When tetragonal double perovskite strontium zinc tungstate(100) surface (5.5 Å thick) is calculated with hybrid DFT (HSE06), the valence band maximum below the vacuum level is 5.9 eV.

When a 2D slab of BeTlSbCl$_{6}$ (#143) (1-layer-thick film) is calculated with r2SCAN+rVV10 (remark: doubtful), the valence band maximum below the vacuum level is 5.0 eV.

When TaTi$_{2}$O$_{6}$(001) surface (#136) (8.9 Å thick) is calculated with HSEsol (remark: doubtful: this k-mesh is coarse for a metal), the valence band maximum below the vacuum level is 4.7 eV.

When In$_{5}$P$_{2}$AsSb$_{2}$(100) surface (#44) (8.7 Å thick) is calculated with SG4, the valence band maximum below the vacuum level is 4.8 eV.

We ran r2SCAN+D4 on a 2D slab of In$_{3}$Ga$_{3}$Se$_{4}$Te$_{2}$ (#8) (1-layer-thick film) (remark: doubtful) and found that its valence band maximum below the vacuum level is 5.7 eV.

When SrTiO3 (cubic perovskite, Pm-3m) is measured, the ionisation energy is 7.5 eV ((001) face, photoelectron spectroscopy). When the (100) surface of SrTiO3 (P21/m) (5.4 Å film) is calculated with hybrid DFT (HSE06), the valence band maximum below the vacuum level is 6.0 eV.

When Sc$_{2}$InAlN$_{4}$(110) surface (#99) (4.5 Å thick) is calculated with r2SCAN+D3(BJ), the valence band maximum below the vacuum level is 4.0 eV.

When the (100) surface of InGa4Sb5 (I-4) (4.9 Å film) is calculated with hybrid DFT (HSE06), the valence band maximum below the vacuum level is 4.6 eV.

We ran DFT (r2SCAN) on Ba$_{2}$PbF$_{6}$(100) surface (#71) (4.3 Å thick) and found that its valence band maximum below the vacuum level is 6.3 eV.

When Fr$_{2}$HgF$_{2}$Cl$_{2}$(100) surface (#139) (9.9 Å thick) is calculated with DFT (r2SCAN), the valence band maximum below the vacuum level is 5.7 eV.

We ran DFT-PBEsol on a 2D slab of Al$_{6}$TeSe$_{5}$ and found that its valence band maximum below the vacuum level is 5.1 eV.

When ZnSnAsSb(010) surface (#9) (12.9 Å thick) is calculated with HISS+SOC, the valence band maximum below the vacuum level is 5.1 eV.

We ran hybrid DFT (HSE06) on the (001) surface of Al$_{2}$O$_{3}$ (aluminium oxide) (#14) (7.5 Å thick) and found that its valence band maximum below the vacuum level is 7.9 eV.

When a 2D slab of HfZrS$_{3}$Se (#12) (2-layer) is calculated with r2SCAN+rVV10, the valence band maximum below the vacuum level is 6.4 eV.

When Tl$_{2}$ReCl$_{6}$(111) surface (#225) (11.2 Å thick) is calculated with BLYP (remark: not the ground state), the valence band maximum below the vacuum level is 5.2 eV.

When a 2D slab of WMo$_{2}$S$_{6}$ (#8) (4-layer) is calculated with r2SCAN+D3(BJ) (remark: doubtful), the valence band maximum below the vacuum level is 5.5 eV.